Computed values

At the MACE-MPA-0 (machine-learned potential) level, the V-Pd compound V<sub>5</sub>Pd (Cmmm, No. 65) (P = 3 GPa) (remark: without LO-TO splitting) shows a highest optical phonon frequency at Γ of 256 cm^-1. According to GAM, ordered Rb<sub>2</sub>S<sub>0.5</sub>Se<sub>0.5</sub> (P4/mmm, No. 123) ((001) plane strained biaxially by -1%) (remark: without LO-TO splitting) has a highest optical phonon frequency at Γ of 154 cm^-1. According to PBEsol, Hg2SSe (I-42d) (remark: without LO-TO splitting) has a highest optical phonon frequency at Γ of 263 cm^-1. According to HSE06+D3(BJ), ordered AlSBr<sub>0.25</sub>Cl<sub>0.25</sub>I<sub>0.5</sub> (P1, No. 1) (remark: without LO-TO splitting) has a highest optical phonon frequency at Γ of 554 cm^-1. At the r2SCAN level, ordered BaZnSi<sub>0.5</sub>Sn<sub>0.5</sub> (P-6m2, No. 187) (remark: without LO-TO splitting) shows a highest optical phonon frequency at Γ of 225 cm^-1. In the lab, Si0.5Ge0.5 (diamond-type random alloy, Fd-3m) shows a highest zone-centre phonon of 490 cm⁻¹ (film, 300 K, Raman scattering). At the Tersoff (force field) level, ordered Si<sub>0.5</sub>Ge<sub>0.5</sub> (P6<sub>3</sub>mc, No. 186) (remark: without LO-TO splitting) shows a highest optical phonon frequency at Γ of 447 cm^-1. At the MACE-MPA-0 (machine-learned potential) level, the Mg-Pt-Ni compound MgPt<sub>2</sub>Ni (Cmmm, No. 65) (remark: without LO-TO splitting) shows a highest optical phonon frequency at Γ of 304 cm^-1. At the rVV10 level, WReS<sub>3</sub>Se (P3m1, No. 156) (remark: without LO-TO splitting) shows a highest optical phonon frequency at Γ of 409 cm^-1.